First-principles data

Formula; Symmetry; Case; Functional; Remark; Result; observed
monoclinic BaBe2(PO4)2; C2/c; -; DFT-r2SCAN; -; "high-frequency relative permittivity 2.52; lowest zone-centre optical mode frequency 54 cm^-1; maximum zone-center phonon frequency with LO-TO splitting 1358 cm^-1"; -
tetragonal SrGa2O4; I-4; -; DFT-HSE06; -; "computed Eg^dir 4.88 eV; ρ_calc 4.50 g cm⁻³; energy relative to the most stable decomposition products 62 meV/atom"; -
trigonal LiBeScN2; P3m1; -; DFT-r2SCAN; -; "ρ_calc 3.38 g cm⁻³; energy relative to the most stable decomposition products 164 meV/atom; cohesive energy Ec 5.10 eV/atom"; -
trigonal PtCuInSn; P3m1; -; DFT-PBEsol; -; "ρph(300 K) along the most conductive axis 8.02 uOhm cm; maximum-to-minimum directional resistivity ratio 2.11; electron-phonon resistivity at 77 K in the Ziman approximation 2.00 uOhm cm; phonon-limited temperature coefficient of resistivity α (300 K) 0.345 % per K; electron mean free time in the Drude model at room temperature 9.5 fs; unscreened plasma energy ħω_p calculated with the PBEsol functional 7.28 eV"; -
TiBr2; P-3m1; -; r2SCAN+rVV10; -; net spin moment 0.0 μB per atom; -
monoclinic LaThB2N2; C2/m; -; DFT-r2SCAN; -; net spin moment 0.0 μB per atom; -
rhombohedral Dy2Pd3PbBi; R3m; -; a learned potential, quasi-harmonic to first order, on a structure that the potential relaxed and DFT didn't; -; thermal expansion coefficient along the c axis at room temperature from a machine-learned potential 6.4 ppm/K; -
orthorhombic SnBr2; Pnma; -; optB86b-vdW; -; enthalpy of formation -0.8 eV/atom; formation enthalpy -63.6 kcal/mol (single crystal, 298 K)
high-pressure orthorhombic FeP4; -; -; DFT-r2SCAN; -; ε(0) 23; -
trigonal Tl2CdO2; P-3m1; -; DFT-HSE06; -; "computed Eg^dir 2.10 eV; ρ_calc 9.46 g cm⁻³; energy relative to the most stable decomposition products 13 meV/atom"; -
Nb2MoAu2; I4/mmm; -; DFT-r2SCAN; -; "ρ_calc 13.09 g cm⁻³; energy relative to the most stable decomposition products -26 meV/atom; cohesive energy Ec 5.25 eV/atom; DOS at EF 0.53 per eV per atom"; -
LiSnP; R3m; -; DFT-r2SCAN; -; net spin moment 0.0 μB per atom; -
NaH; P63/mmc; carriers: holes; full matrix elements in PBEsol, on HSE06's bands; -; hole mobility calculated with full matrix elements 53 cm²/Vs; -
hexagonal YbAuBi; P63mc; -; r2SCAN+rVV10; -; enthalpy of formation -0.7 eV/atom; -
IrSbTe; Pmn21; -; r2SCAN+rVV10; -; net spin moment 0.0 μB per atom; -
trigonal Tl3NbO4; P-3; -; DFT-r2SCAN; -; volume 25 Å³/atom; -
cubic ZrN; Pm-3m; -; DFT-r2SCAN; -; net spin moment 0.1 μB per atom; -
B19 AuCd; Pmma; -; DFT (LDA); -; "ρ_calc 14.61 g cm⁻³; DOS at EF 0.28 per eV per atom"; AuCd (trigonal, P31m): density 14.02 g/cm³ (298 K, X-ray density, X-ray diffraction)
CsVO3; Pbcm; -; G0W0@r2SCAN (with r2SCAN's spin-orbit coupling added); -; "computed min. direct gap (G0W0, incl. SOC) 5.65 eV; computed ΔEg (direct minus fundamental, SOC-corrected G0W0) 0.02 eV"; -
CsAg2HS2; P3m1; -; r2SCAN with independent particles and r2SCAN's gap, at long wavelengths; -; "static birefringence Δn (IPA) 0.157; independent-particle refractive index in the long-wavelength limit 2.39"; -
S3O8; P1; -; DFT-HSE06; -; computed Eg 6.1 eV; -
monoclinic NaPb2SbTe4; C2/m; -; derived from perturbation theory for the dielectric response (r2SCAN); -; "maximum principal refractive index n_max 5.13; mean Born effective charge Z* of antimony 7.80 e"; -
cubic ScIrSb; F-43m; -; DFT-r2SCAN; -; "ρ_calc 9.49 g cm⁻³; energy relative to the most stable decomposition products -81 meV/atom; cohesive energy Ec 5.54 eV/atom; DOS at EF 0.82 per eV per atom"; -
RbTl3(TeO3)2; P21; -; r2SCAN+rVV10; -; "ρ_calc 7.20 g cm⁻³; energy relative to the most stable decomposition products 24 meV/atom; cohesive energy Ec 3.65 eV/atom"; -
CaEuSnCl6; P3m1; -; r2SCAN+rVV10; -; enthalpy of formation -2.2 eV/atom; -
tetragonal BaIr2P2; I4/mmm; -; r2SCAN, from the Fermi surface; -; mean plasma frequency 4.34 eV; -
monoclinic Li2PbO3; C2/c; -; DFT-HSE06; -; "computed Eg^dir 2.59 eV; ρ_calc 7.01 g cm⁻³; energy relative to the most stable decomposition products -18 meV/atom"; -
tetragonal K2CaTiO4; I-4; -; DFT-r2SCAN; -; "ρ_calc 2.65 g cm⁻³; cohesive energy Ec 5.21 eV/atom"; -
MnGeTe2; I41/amd; -; DFT-HSE06; -; computed Eg 0.6 eV; -
orthorhombic In3I2Cl; Cmcm; -; r2SCAN+rVV10; -; "largest principal effective mass of holes 0.72 mₑ; vertical energy spacing from the valence band edge to the next band below 0.86 eV; minimum CB to CB+1 separation ΔE_min around the CBM 0.70 eV; smallest energy separation to the next band among states near the valence band maximum 0.77 eV; max(⟨me*⟩, ⟨mh*⟩) 0.33 mₑ"; -
tuite (Ca3(PO4)2); -; -; DFT-r2SCAN; without LO-TO splitting; highest phonon wavenumber at q = 0 (without LO–TO splitting) 1096 cm^-1; highest zone-centre phonon 1095 cm⁻¹ (powder, Raman)
monoclinic Na2H(OH); Cm; -; DFT-r2SCAN; -; "modulus of rigidity 21.6 GPa; E-modulus 52.4 GPa"; -